Within hybrid DFT (HSE06), zinc-blende AlP (F-43m) is found to have a calculated E_gap of 2.30 eV. As measured, AlP (F-43m) has a band gap of 2.45 eV (zincblende, 298 K, indirect).

Within GLLB-SC, Cd1 S1 (Cmc21) is found to have a calculated E_gap of 2.46 eV. As measured, Cd1 S1 (hexagonal (greenockite)) has a band gap of 2.42 eV (direct).

Within mBJ, C2 Ge1 Si1 (P-4m2) ((100) plane strained biaxially by +1%) is found to have a calculated E_gap of 2.25 eV.

Al2 B1 P3 (P3m1) ((0001) plane strained biaxially by -2.4%) was studied in hybrid DFT (HSE06), where its calculated E_gap equals 1.24 eV.

Within HSE06@PBE, hexagonal La2O2S (P-3m1) is found to have a calculated E_gap of 4.42 eV.

Within DFT (PBEsol), Cd2 S1 Se1 (P3m1) is found to have a calculated E_gap of 0.66 eV.

C2 Hf1 Si1 (P-4m2) ((001) plane strained biaxially by +1%) was studied in hybrid DFT (HSE06), where its calculated E_gap equals 0.65 eV.

B1 Mo1 W1 (P3m1) (in the unit cell of WMoC) was studied in DFT (PBE), where its calculated E_gap equals 0.00 eV.

Within DFT (PBEsol), NbNi2Al (Fm-3m) is found to have a calculated E_gap of 0.00 eV. As measured, NbNi2Al (Fm-3m) has a band gap of 0 eV (a metal, no gap).

Within DFT (PBEsol), orthorhombic BaCl2 (Pnma) is found to have a calculated E_gap of 4.88 eV.

Within DFT (PBE), rock-salt BaS (Fm-3m) is found to have a calculated E_gap of 2.22 eV. When it is measured, the band gap is 3.81 eV (NaCl structure, 2 K, indirect, X-Gamma).

Within PBE0, As1 In3 P2 (P3m1) is found to have a calculated E_gap of 1.55 eV.